First-principles data

LaYBi (I4/mmm) by DFT (r2SCAN) => mean atomic volume 33.0 Å³ per atom
La2CuBr (Fm-3m) by DFT (r2SCAN) => mean atomic volume 26.1 Å³ per atom
stannite Cu2ZnGeSe4 (I-42m) by hybrid DFT (HSE06) => mean atomic volume 22.1 Å³ per atom [measured: volume 21.73 Å³/atom (diffraction)]
orthorhombic CsPbBr3 by r²SCAN+rVV10 => mean atomic volume 39.1 Å³ per atom [measured: volume 39.83 Å³/atom (diffraction)]
Ag3VS4 (P-43m) by DFT-PBE => mean atomic volume 27.3 Å³ per atom
CaLaCrO4 (Aem2) by DFT (r2SCAN) => mean atomic volume 12.7 Å³ per atom
YRuSb (F-43m) by DFT (r2SCAN) => mean atomic volume 23.0 Å³ per atom
NaLa(CO3)2 (Pmc21) by DFT-PBE => mean atomic volume 14.8 Å³ per atom
half-Heusler GdPdBi by DFT (r2SCAN) => mean atomic volume 25.4 Å³ per atom
ThPdSn (P63mc) by DFT (r2SCAN) => mean atomic volume 25.6 Å³ per atom
fergusonite YNbO4 (C2/c) by hybrid DFT (HSE06) => mean atomic volume 12.2 Å³ per atom [measured: volume 12.36 Å³/atom (diffraction)]
TlCu4Br5 (P3m1) by r²SCAN+rVV10 => mean atomic volume 24.4 Å³ per atom
CoO (C2221) by r²SCAN+U => mean atomic volume 9.7 Å³ per atom [measured: CoO (Fm-3m): volume 9.71 Å³/atom (diffraction)]
LaRe4P12 (Im-3) by DFT (r2SCAN) => mean atomic volume 16.4 Å³ per atom
Sr2Co2O5 (C2) by r²SCAN+U => mean atomic volume 13.6 Å³ per atom [measured: Sr2Co2O5 (Ima2): volume 13.36 Å³/atom (diffraction)]
CsBa2TaNb2O8S2 (P4/mmm) by DFT-PBE => mean atomic volume 17.9 Å³ per atom